LDA run on KTaO3 (KTO) [Pm-3m, cubic], -2% [111] uniaxial strain finished: cell volume per atom = 12 Å^3/atom; vs observed: unstrained KTaO3 (Pm-3m): volume = 12.69 Å³/atom (298 K, diffraction)
WC run on CsKMnF2Cl4 [I-4m2] finished: ΔHf = -1.9 eV atom⁻¹
PBEsol run on wurtzite MgSe [P63mc], +3.6% biaxial strain in the (11-20) plane finished: calculated bandgap = 2.2 eV; vs observed: unstrained MgSe (zincblende, F-43m): band gap = 4.0 eV
rVV10 run on Pb3 Se6 Sn2 [C2, monoclinic], at the lattice parameters of Sn2Ge3Se6 finished: density of states within about 0.4 eV of the Fermi energy = 0.339 states/eV per atom